DFT results

formula & symmetry & system & functional & remark & result & measured \\
\hline
chalcopyrite MgSiP$_{2}$ & - & - & PBE0@PBE & - & calculated band gap 2.6 eV & band gap 2.2 eV \\
Ca$_{3}$GeSe$_{4}$ & Pm$\bar{3}$m, no. 221 & - & DFT-PBEsol & - & heat of formation -1.6 eV atom⁻¹ & - \\
GeSi$_{11}$ & P$\bar{4}$m2, no. 115 & (001) plane strained biaxially by +3.6%, remaining dimensions unchanged & GFN1-xTB (tight binding) & - & reciprocal of the direction-averaged inverse hole effective mass 0.295 mₑ; strain energy per atom 28.75 meV atom⁻¹; mean in-plane stress σ$_{∥}$ (positive = tensile) 5.061 GPa & - \\
intermetallic ScHf$_{5}$ & P$\bar{6}$2m, no. 189 & at p = 1 GPa & DFT (LDA) & - & density of states N(E) averaged over approximately E$_{F}$ ± 0.2 eV 0.675 states/eV per atom & - \\
W$_{3}$S$_{5}$Se & - & 2D slab, uniaxially strained by +2.25% along a shortest lattice vector & DFT-PBEsol & doubtful & electron affinity χ 3.8 eV & - \\
silver selenide Ag$_{2}$Se & Fm$\bar{3}$m, no. 225 & - & DFT-r2SCAN & - & bulk modulus 65 GPa & - \\
TiSiC$_{2}$ & P6$_{3}$mc, no. 186 & - & DFT-PBEsol & - & calculated smallest valence-to-conduction band gap at the same k-point 0.990 eV & - \\
chromium chloride CrCl$_{3}$ & P3$_{2}$12, no. 153 & - & rVV10 & - & total magnetic moment per atom 0.8 μ_B/atom & CrCl3 (rhombohedral low-temperature phase, R-3): saturation moment per atom 0.75 μB (in a saturating field, 2 K, magnetization) \\
Ca$_{3}$PH$_{3}$ & Pm$\bar{3}$m, no. 221 & same cell size and shape as Ca$_{3}$PF$_{3}$ & HSE06@PBE & - & calculated smallest valence-to-conduction band gap at the same k-point 3.909 eV & - \\
intermetallic PtNiCu$_{2}$ & R3m, no. 160 & +1% biaxial strain parallel to (10$\bar{1}$0) & DFT-PBEsol & - & density of states N(E) averaged over approximately E$_{F}$ ± 0.2 eV 0.878 states/eV per atom; average v$_{F}$ 3.545 10⁵ m/s; degree of spin polarisation around E$_{F}$ -45.66 %; largest on-site spin moment 0.379 Bohr magnetons; strain energy per atom 2.542 meV atom⁻¹; mean in-plane stress σ$_{∥}$ (positive = tensile) 3.376 GPa & - \\
tantalum molybdenum nitride TaMo$_{2}$N$_{3}$ & P$\bar{3}$m1, no. 164 & -0.75% biaxial strain parallel to (10$\bar{1}$0) & DFT-r2SCAN & - & density of states N(E) averaged over approximately E$_{F}$ ± 0.4 eV 0.399 states/eV per atom & - \\
PdCuSn2 & P-3m1 & - & DFT-PBEsol & - & atomic volume 19 Å³/atom & - \\
Mn$_{2}$AsPS$_{6}$ & - & 2D slab & DFT (LDA) & - & calculated band gap 0.2 eV & - \\
ordered Hf$_{0.25}$Ti$_{0.75}$O$_{2}$ & C2/m, no. 12 & - & DFT-PBE & without LO-TO splitting & maximum zone-center phonon frequency (no LO-TO splitting) 771 cm⁻¹ & - \\
TaNb2P3 & Immm & - & MACE-MPA-0 (machine-learned potential) & without LO-TO splitting & maximum zone-center phonon frequency (no LO-TO splitting) 332 cm⁻¹ & - \\
WReS4 & P-6m2 & at 6 GPa & r2SCAN+rVV10 & - & unit cell dimension a 3.125 Å; c-axis lattice parameter 11.66 Å; volumetric mass density 8.393 g cm⁻³; ⟨d$_{NN}$⟩ 2.387 Å; mean distance d$_{avg}$ of the 3 nearest atoms from the S site 2.387 Å & - \\